{"formula": "MgIrGe", "sg": "No. 62", "xc": "r²SCAN", "ρ [g/cm³]": 9.81, "decomposition energy (negative if stable) [meV atom⁻¹]": -45, "energy of cohesion [eV/atom]": 4.77, "D(E_F) [per eV per atom]": 0.36}
{"formula": "AgScP2Se6", "sg": "No. 163", "xc": "HSE06+D3", "calculated direct band gap [eV]": 2.42, "ρ [g/cm³]": 5.00, "decomposition energy (negative if stable) [meV atom⁻¹]": -58}
{"formula": "ZrBrCl", "sg": "No. 12", "xc": "r²SCAN", "remark": "or more", "m*_e along the heaviest axis [m_0]": 50}
{"formula": "LiZr3N4", "sg": "No. 139", "xc": "r²SCAN", "calculated electronic band gap [eV]": 0.0}
{"formula": "pyrochlore Y2Ge2O7", "sg": "Fd-3m", "xc": "HSE", "calculated direct band gap [eV]": 5.39, "ρ [g/cm³]": 5.97}
{"formula": "rhombohedral CsGeCl3", "xc": "r²SCAN+rVV10, at 0 K, by one route", "P_sp [μC/cm²]": 22.4, "observed": "spontaneous polarisation = 15 μC/cm² (perovskite, 298 K, may be a minimum value from hysteresis loops)"}
{"formula": "NaAuF2", "sg": "No. 166", "xc": "HSE", "calculated direct band gap [eV]": 4.21}
{"formula": "NaN3", "sg": "No. 166", "xc": "r²SCAN", "highest Γ-point phonon frequency without LO–TO splitting [cm^-1]": 2195, "position of the strongest Raman peak between 120 and 400 cm⁻¹ [cm^-1]": 124, "absolute Raman efficiency of the dominant line in the 120–400 cm⁻¹ window [10⁻⁹ per cm and steradian]": 571.8, "total Raman dS/dΩ (non-LO modes, 120–400 cm⁻¹) [10⁻⁹ per cm and steradian]": 571.8, "area of the most intense Raman band in the 120–400 cm⁻¹ range as a percentage of the full-spectrum area [%]": 86}
{"formula": "MgGa2Se2S2", "sg": "No. 166", "xc": "r²SCAN+rVV10 with independent particles and HSE06's gap", "electronic contribution to the relative permittivity at the independent-particle level": 5.99, "spread in the absorption edge across light polarizations [eV]": 0.06, "theoretical maximum solar cell efficiency for a film 500 nm thick [%]": 15.2, "optical absorption coefficient α at 589 nm [per μm]": 0.58}
{"formula": "Tl2Te3", "sg": "No. 55", "xc": "r²SCAN", "volume [Å³/atom]": 36, "observed": "Tl2Te3 (Cc): volume = 32.91 Å³/atom (diffraction)"}
{"formula": "Zr2PbC MAX phase", "xc": "GGA-PBEsol", "resistivity anisotropy ρ_max/ρ_min": 3.00, "electron-phonon resistivity at 300 K along the direction of highest conductivity [μΩ-cm]": 13.93, "electrical resistivity of a square nanowire 8 nm wide at 300 K [μΩ-cm]": 23.9, "Drude relaxation time at 300 K [fs]": 11.9, "unscreened plasma energy ħω_p calculated with the PBEsol functional [eV]": 4.80, "Ziman resistivity ρ_e-ph at T = 77 K [μΩ-cm]": 2.74}
{"formula": "TbAlGeTe", "sg": "No. 156", "case": "temperature: 300", "xc": "scattering in proportion to the density of states in PBEsol with spin-orbit coupling", "thermoelectric power of the undoped compound at 300 K, with relaxation time inversely proportional to the density of states [μV/K]": 38}
{"formula": "Ba(OH)F", "sg": "No. 44", "xc": "r²SCAN+rVV10", "maximum thickness-mode coupling k_t² for longitudinal bulk acoustic waves [%]": 0.2, "highest longitudinal piezoelectric charge constant [pC/N]": 2.0, "highest longitudinal piezoelectric stress constant [C/m2]": 0.13, "largest thin-film transverse piezoelectric coefficient e31,f [C/m2]": 0.17, "maximum piezoelectric voltage constant g_33 [mV m/N]": 28.3, "largest ratio of the squared effective piezoelectric coefficient e31,f to the absolute permittivity [GPa]": 0.4}
{"formula": "RbBr2Cl", "sg": "No. 26", "xc": "r²SCAN+rVV10", "magnetic moment per atom [μ_B/atom]": 0.0}
{"formula": "Tl2PbI4", "sg": "No. 65", "xc": "G₀W₀@r²SCAN (with r²SCAN's spin-orbit coupling added)", "calculated E_g^dir (G0W0+SOC) [eV]": 2.60, "calculated E_g,dir − E_g (G0W0+SOC) [eV]": 0.00}
{"formula": "ZrZnGa", "sg": "No. 65", "xc": "r²SCAN", "magnetic moment per atom [μ_B/atom]": 0.0}
{"formula": "Ca4Rh3H12", "sg": "No. 229", "xc": "r²SCAN with the coupling to phonons", "r2SCAN Sommerfeld coefficient [mJ/(mol K²)]": 6.64}
{"formula": "CaMg2Bi2", "sg": "No. 194", "case": "compare: structure", "xc": "GGA-PBEsol", "volume V from the PBE functional revised for solids (PBEsol) [Å³/atom]": 30.16, "E_f (PBEsol) [eV/atom]": -0.526, "observed": "CaMg2Bi2 (P-3m1): volume = 29.57 Å³/atom (173 K, diffraction)"}
{"formula": "CsCl-type CaPd", "sg": "No. 221", "xc": "GGA-PBE", "magnetic moment per atom [μ_B/atom]": 0.0}
{"formula": "Na3As-type Na3P", "xc": "r²SCAN", "volume [Å³/atom]": 23, "observed": "volume = 23.32 Å³/atom (165 K, diffraction)"}
{"formula": "BaNiP", "sg": "No. 194", "xc": "r²SCAN+rVV10", "spectral bandwidth of optical hyperbolicity [eV]": 0.30, "C*": 21, "L*": 71, "red–green coordinate a*": 10, "CIELAB yellow-blue coordinate b*": 18, "minimum plasma frequency over polarization directions [eV]": 1.44}
{"formula": "KMgBi", "sg": "No. 129", "xc": "HSE", "calculated electronic band gap [eV]": 1.0, "observed": "band gap = 0.02 eV (single crystal, 5.2 K, scanning tunnelling spectroscopy)"}
{"formula": "Li6Ir7Al16", "sg": "No. 225", "xc": "r²SCAN, for the best-conducting or the mean polarisation", "remark": "above a zero of ε1 at 2.50 eV that is too damped to count", "lowest plasmon energy ħω_p (highest-conductivity or averaged polarization) [eV]": 18.80}
{"formula": "SnSe2", "sg": "No. 26", "xc": "HSE06+D3", "calculated direct band gap [eV]": 1.44, "ρ [g/cm³]": 5.32, "decomposition energy (negative if stable) [meV atom⁻¹]": 101, "observed": "SnSe2 (CdI2 type, P-3m1): smallest direct gap = 1.62 eV (single crystal, 300 K, forbidden direct transitions, optical absorption edge); SnSe2 (trigonal, P-3m1): density = 6.01 g/cm³"}
{"formula": "Sr3PbSe3S", "sg": "No. 221", "xc": "HSE", "calculated direct band gap [eV]": 1.75, "calculated E_gap with SO coupling [eV]": 0.59, "ρ [g/cm³]": 5.20, "decomposition energy (negative if stable) [meV atom⁻¹]": 5}
{"formula": "NaPS3", "sg": "No. 161", "xc": "r²SCAN+rVV10", "ρ [g/cm³]": 2.00, "decomposition energy (negative if stable) [meV atom⁻¹]": 76, "energy of cohesion [eV/atom]": 3.40}
{"formula": "Na3PSe2S2", "sg": "No. 42", "xc": "r²SCAN+rVV10", "remark": "without LO-TO splitting", "maximum zone-center phonon frequency (no LO-TO splitting) [cm^-1]": 545}
{"formula": "CsAgCl2", "sg": "No. 129", "xc": "r²SCAN", "ρ [g/cm³]": 4.09, "decomposition energy (negative if stable) [meV atom⁻¹]": -7, "energy of cohesion [eV/atom]": 3.01}
{"formula": "LiCu2(BF4)F4", "sg": "No. 14", "xc": "r²SCAN+rVV10", "maximum atomic magnetic moment μ_max [μB]": 0.82, "μ_0M [T]": 0.00, "energy of the lowest non-ferromagnetic order relative to the ferromagnetic state [meV per magnetic atom]": -4.7}
{"formula": "In4Sn", "sg": "No. 166", "case": "wavelength: 633, thickness: 10", "xc": "r²SCAN", "minimum plasma frequency over polarization directions [eV]": 8.73, "intermediate principal plasma energy normalized to the largest": 0.99, "R(633 nm) [%]": 83, "plasmonic FOM (−Re ε/Im ε) at 633 nm": 1.41, "L*": 94, "red–green coordinate a*": -2}
{"formula": "BaSrTi2O6", "sg": "P63/mmc", "xc": "r²SCAN+rVV10", "magnetic moment per atom [μ_B/atom]": 0.0}
{"formula": "ZrFeCo", "sg": "No. 74", "xc": "r²SCAN", "current spin polarization [%]": 27, "smallest principal plasma frequency [eV]": 3.38, "maximum plasma frequency over all directions [eV]": 3.64, "resistivity–mean free path product [10⁻¹⁶ Ω m²]": 13.3, "resistivity × electron MFP, best axis [10⁻¹⁶ Ω m²]": 12.7, "ρλ along the worst axis [10⁻¹⁶ Ω m²]": 14.5}